HSE06 hybrid DFT predicts that CaAl2O4 in P21/c has a calculated band gap of 6.26 eV. HSE06 hybrid DFT predicts that FeAs4 in P21/c (temperature: 300) has a lattice thermal conductivity along c at 300 K by the Boltzmann equation in HSE06 of 14.45 W/(m K). r²SCANh gives GaAl2P3 in Cc an electronic permittivity of 7.65, a lowest optical vibration at Γ of 98 cm⁻¹ and a highest vibration at Γ, with the longitudinal shift of 490 cm⁻¹. r2SCAN meta-GGA gives HoBi(AsO4)2 in I-4m2 a lattice thermal conductivity along a at 300 K by the Boltzmann equation in r2SCAN of 4.91 W/(m K), a lattice thermal conductivity along b at 300 K by the Boltzmann equation in r2SCAN of 4.91 W/(m K), a lattice thermal conductivity along c at 300 K by the Boltzmann equation in r2SCAN of 6.58 W/(m K), a free path beyond which half of the heat is carried at 300 K by the Boltzmann equation in r2SCAN of 34.6 nm, a mean lattice thermal conductivity with one isotope of each element at 300 K by the Boltzmann equation in r2SCAN of 5.48 W/(m K) and a share of the heat-carrying phonons' scattering that is by four-phonon collisions at 300 K by the Boltzmann equation in r2SCAN of 6.9 %. r²SCAN+rVV10 gives Ba4VN4 in P-1 a lattice thermal conductivity in its best direction at 300 K by the Boltzmann equation in r2SCAN of 1.52 W/(m K). r²SCAN+rVV10 predicts that ordered Mg0.75Hg0.25Se in I-42m has a density of 4.58 g/cm³, an energy above competing phases of 31 meV/atom and a cohesive energy of 3.26 eV/atom. r2SCAN meta-GGA gives melilite-type Ca2BeSi2O7 a density of 3.12 g/cm³, an energy above competing phases of -11 meV/atom and a cohesive energy of 6.34 eV/atom. In the lab, it shows a density of 3.113 g/cm³ (gugiaite, X-ray density). r²SCAN+rVV10 gives TiSn9O20 in C2/m a net moment of 0.00 μB per atom. r2SCAN meta-GGA predicts that K2PbIn2O6 in C2/m has a volume of 16.1 Å³ per atom. r2SCAN meta-GGA gives FeCo4Ga (11-20) in P3m1 a work function of 4.87 eV. r2SCAN meta-GGA gives Cu2SiS3 (0 1 0) in P21/c a surface energy of 0.31 J/m². r2SCAN meta-GGA predicts that Ta3N5 in Cmcm has a volume of 12.8 Å³ per atom. Experiment gives it a volume of 12.73 Å³/atom (diffraction). Boltzmann equation in r²SCAN+U gives Mn2CrSbO6 in P21/c (remark: without scattering by spins) a ratio of the best direction's lattice thermal conductivity to the worst's at 300 K by the Boltzmann equation in r2SCAN+U of 1.21, a lattice thermal conductivity in its worst direction at 300 K by the Boltzmann equation in r2SCAN+U of 4.12 W/(m K) and a mean lattice thermal conductivity in r2SCAN+U at 300 K of 4.50 W/(m K). r²SCAN+U gives Cu2MgO4 in I41/amd a volume of 11.2 Å³ per atom. r2SCAN meta-GGA predicts that NbMo3 in Immm has a density of 9.78 g/cm³, an energy above competing phases of 3 meV/atom, a cohesive energy of 5.90 eV/atom and a states at Fermi level of 0.48 per eV per atom. r²SCAN+rVV10 gives HgCd2Se2S (1 0 0) in Cmc21 a surface energy of 0.38 J/m². HSE06 with spin-orbit coupling where it matters, over all directions predicts that Ba2SiTe4 in P21/m has a mean electron mass of 0.73 electron masses. r2SCAN meta-GGA predicts that La2Te in I4/mmm has a mean ε2 of the transitions between bands from 800 to 2500 nm of 34.3, a mean absorption of a small sphere in water from 700 to 1350 nm of 5.5 μm² per μm³ and a mean absorption of a small sphere in water from 400 to 700 nm of 32.4 μm² per μm³. r2SCAN meta-GGA gives MgCrB4 in Pbam an energy of formation of -0.30 eV per atom. DD-r²SCANH with spin-orbit coupling gives K2AgNbS4 in Fddd an excess of the least direct gap over the band gap by DD-r2SCANH of 0.00 eV. r2SCAN meta-GGA gives Tb7MnI12 (11-20) in R-3 (remark: 4f levels left out) an ionization potential of 4.12 eV. r2SCAN meta-GGA predicts that ZnAl4As4S in R3m has a volume of 22.3 Å³ per atom. r2SCAN meta-GGA gives Ti3AlC2 in P63/mmc a resistivity at 300 K of 16.9 μΩ cm. Experimentally, it has a resistivity of 34 μΩ cm. Boltzmann equation in r²SCAN+U predicts that InMoO4 in Cmmm has a share of the lattice thermal conductivity that is tunnelling between modes in r2SCAN+U at 300 K of 2.35 % and a mean width of the phonons, as a share of their frequency, in r2SCAN+U at 300 K of 2.3 %.